First-principles data

2H-SnS₂ (#164); HSE06@PBE; calculated band gap: 2.06 eV; vs expt.: band gap 2.28 eV (single crystal, XPS and inverse photoemission)
AlGaN₂ (#160), under 0.5 GPa pressure; HSE06@PBE; calculated band gap: 3.81 eV
La2O3 (P6/mmm), +1% biaxial strain in the (0001) plane; HSE06@PBE; calculated band gap: 2.96 eV; vs expt.: unstrained La2O3 (P-3m1): band gap 5.4 eV (single crystal, optical absorption edge)
TiSrO₃ (#38); GW (G0W0 from PBE); calculated band gap: 3.61 eV; vs expt.: TiSrO3 (perovskite, Pm-3m): band gap 3.3 eV
Sn₃Se₂ (#11), lattice fixed to that of Sn₃Te₂; RPBE (remark: doubtful: the gap is so narrow that the bands may be crossed or inverted); calculated band gap: 0.11 eV
NbScO₄ (#115), under 4 GPa pressure; DFT-PBE; calculated band gap: 1.90 eV; vs expt.: NbScO4 (monoclinic wolframite-type, P2/c) at ambient pressure: band gap 4.8 eV (powder, UV-vis diffuse reflectance)
cubic GaSb, lattice fixed to that of GaBi; HSEsol; calculated band gap: 0.00 eV; vs expt.: unstrained GaSb (zinc-blende, F-43m): band gap 0.68 eV (direct)
Zn₄CdSe₅ (#160); DFT-PBEsol; calculated band gap: 0.79 eV; vs expt.: Cd0.2Zn0.8Se (alloy, zincblende, F-43m): band gap 2.37 eV (film, 300 K, spectroscopic ellipsometry)
Ga₄TeSe₂S (#156); GW (G0W0 from PBE); calculated band gap: 1.11 eV
protoenstatite (MgSiO₃), -1.2% biaxial strain parallel to (001); DFT (LDA); calculated band gap: 4.88 eV; vs expt.: unstrained MgSiO3 (enstatite, Pbca): band gap 8.8 eV (300 K, normal-incidence specular reflectance)
cubic Rb₂Se, +1.6% biaxial strain parallel to (110); PBE0@PBE; calculated band gap: 3.26 eV
SnZnO₂ (#99); vdW-DF-cx; calculated band gap: 1.42 eV